Computed values

Sc$_2$Fe$_2$Al [Immm]
functional: GGA-PBEsol
bulk modulus B$_0$: 117 GPa

Ba$_2$SrSb$_2$ [P$\bar{3}$m1]
functional: LDA
bulk modulus B$_0$: 32 GPa

NS$_2$ [Im$\bar{3}$]
functional: r2SCAN+D3(BJ)
bulk modulus B$_0$: 15 GPa

MnPt3 [P63/mmc]
functional: GGA-PBEsol
bulk modulus B$_0$: 234 GPa

Ti$_2$RuNiBi$_2$ [I$\bar{4}$2d], in the Zr$_2$RuNiBi$_2$ lattice
functional: GGA-PBEsol
bulk modulus B$_0$: 86 GPa

CoRu$_2$Fe [P4/mmm]
functional: PET-OMat-S (machine-learned potential)
bulk modulus B$_0$: 192 GPa

MoWC$_2$ [P$\bar{6}$m2], in the NbMoC$_2$ lattice
functional: GGA-PBEsol
bulk modulus B$_0$: 319 GPa
experimental value: Mo0.5W0.5C (alloy, P-6m2): bulk modulus 399.9 GPa (in situ high-pressure XRD)

Fe$_2$Mn [C2/m]
functional: GGA-PBEsol
bulk modulus B$_0$: 233 GPa